Simulation summary

Compound  Space group  Method  Result  measured
tetragonal Bi2Ag  I4/mcm  r2SCAN+rVV10  spin polarisation of the current, negative for the minority spin 0.0 %; root-mean-square Fermi velocity 8.17 10⁵ m/s; lowest plasma frequency of any direction 4.78 eV; resistivity times mean free path 17.8 10⁻¹⁶ Ω m²; resistivity times mean free path, along the best axis 17.5 10⁻¹⁶ Ω m²; resistivity times mean free path, along the worst axis 18.4 10⁻¹⁶ Ω m²  -
BSeCl  Pnma  r2SCAN+rVV10  volume 23.0 Å³ per atom  -
CsCl-type PbTe  -  r2SCAN+rVV10, from the optical spectrum  plasma energy of the free electrons 4.39 eV  -
orthorhombic In2NO2Cl5  Amm2  the Bethe-Salpeter equation (on r2SCAN's bands)  binding energy of the lowest singlet exciton by the Bethe-Salpeter equation 3.086 eV; separation of the first bright exciton from the lowest singlet 2345 meV; total oscillator strength of the first bright exciton 0.55 per nm³; best-polarised oscillator strength of the first bright exciton 1.6 per nm³; height of the lowest singlet exciton above the lowest triplet 1171.0 meV  -
cubic In2AgSbBr6  Fm-3m  r2SCAN+rVV10  calculated band gap 0.99 eV  -
cubic K3Sb  -  r2SCAN+rVV10  formation energy -0.55 eV per atom  K3Sb (phase not stated): formation enthalpy -188.4 kJ/mol
cubic RuTaSb  F-43m  r2SCAN  density 11.51 g/cm³; energy above competing phases -150 meV/atom; cohesive energy 6.06 eV/atom  -
tetragonal Cu2Pd3MoH  P4/mmm  r2SCAN  energy above competing phases 41 meV/atom; states at Fermi level 0.45 per eV per atom  -
rhombohedral Nb2PTe2  R-3m  r2SCAN+rVV10  volume 22.9 Å³ per atom  -
IrF3  R-3c  Boltzmann equation in PBEsol  mean lattice thermal conductivity at 300 K by the Boltzmann equation in PBEsol 25.89 W/(m K)  -
ZnCN2  I-42d  HSE06  calculated band gap 4.85 eV  band gap 4.32 eV (indirect gap)
D022 NbPd3  I4/mmm  r2SCAN+rVV10  magnetic moment 0.00 μB per atom  -